Computed values

- hcp Ta in P63/mmc: revTPSS mean atomic volume 18.2 Å^3/atom; vs measured: Ta (P-421m): volume = 18.41 Å³/atom (diffraction)
- Hf3Ir in Pm-3n: r²SCAN mean atomic volume 19.0 Å^3/atom
- CCl2F3I in Cmce, -1.2% uniaxial strain along [001]: rVV10 mean atomic volume 20.7 Å^3/atom
- Ga8P3Sb5 in P3m1: GGA-PBEsol mean atomic volume 25.3 Å^3/atom
- Nb6AgPd3 in Amm2: r2SCAN+SOC mean atomic volume 17.0 Å^3/atom
- ZnMg3S4 in P-43m: HSE mean atomic volume 25.2 Å^3/atom
- Hf5NbC3 in P31m: HSE mean atomic volume 16.1 Å^3/atom
- CrS in P63/mmc: DFT-LDA (remark: not the ground state; doubtful: it relaxed to a cell whose proportions differ from the given one's by over 8%) mean atomic volume 11.9 Å^3/atom; vs measured: volume = 14.81 Å³/atom (diffraction)
- WMn2B4 in Immm: MACE-MPA-0 (machine-learned potential) mean atomic volume 8.3 Å^3/atom
- Fe2Pt5Ni3 in C2/m: GGA-PBEsol mean atomic volume 13.1 Å^3/atom
- Rb2AgBiBr6 in Fm-3m, -1% uniaxial strain along [111]: r²SCAN mean atomic volume 35.8 Å^3/atom
- Na2O in R-3m: GGA-PBEsol mean atomic volume 16.6 Å^3/atom; vs measured: Na2O (Fm-3m): volume = 14.25 Å³/atom (diffraction)
- TiC in P63/mmc: r²SCAN mean atomic volume 10.8 Å^3/atom; vs measured: TiC (Fm-3m): volume = 10.13 Å³/atom (diffraction)
- LiY2Cu2 in P4/mbm, at 4 GPa: HISS mean atomic volume 20.6 Å^3/atom
- CdMg3Te4 in Pmm2: HSE mean atomic volume 34.1 Å^3/atom
- Mn2CoFe3 in Cmmm: GGA-PBEsol mean atomic volume 10.0 Å^3/atom
- CuAg2NbS3Te in Cc: r²SCAN mean atomic volume 26.0 Å^3/atom
- ZrSe2 in R3m: rVV10 mean atomic volume 26.0 Å^3/atom
- Ga5N2PAs2 in Imm2: PET-MAD-S 1.6 (machine-learned potential) mean atomic volume 17.1 Å^3/atom
- In3Ga2As2Sb3 in Cm: GGA-PBEsol mean atomic volume 29.5 Å^3/atom
- In2Se in C2/m, -1.2% biaxial strain in the (100) plane: PET-OMAD-S (machine-learned potential) mean atomic volume 26.5 Å^3/atom
- Ta3Ru3Pd2 in Pmmm, -2.25% biaxial strain in the (100) plane: GGA-PBEsol mean atomic volume 14.7 Å^3/atom
- Fe3CoPtNi5 in Pm: GGA-PBEsol mean atomic volume 11.2 Å^3/atom
- MnNi5Ga6 in Immm, +1% biaxial strain in the (001) plane: r²SCAN (remark: not the ground state; doubtful: it relaxed to a cell whose proportions differ from the given one's by over 8%) mean atomic volume 12.4 Å^3/atom
- InTi3Bi5 in P6/mmm: PET-OMat-S (machine-learned potential) mean atomic volume 28.4 Å^3/atom
- Al8P5Bi3 in Amm2: GGA-PBEsol mean atomic volume 24.1 Å^3/atom
- AuSnP in C2: TM mean atomic volume 21.7 Å^3/atom
- Nb5WCo4 in P4/mmm, +0.75% uniaxial strain along [001]: HISS mean atomic volume 14.5 Å^3/atom
- Sc3CoPt2 in P4/mmm, -1.5% biaxial strain in the (001) plane: GGA-PBEsol mean atomic volume 16.3 Å^3/atom
- Co6PdNi in Pmm2: r²SCAN mean atomic volume 11.3 Å^3/atom
- rhombohedral BiAlO3 in R3c, +2% biaxial strain in the (10-10) plane: MACE-MPA-0 (machine-learned potential) mean atomic volume 11.9 Å^3/atom
- Pd9Ni2Au in P4/mmm, at 3 GPa: GGA-PBEsol mean atomic volume 13.9 Å^3/atom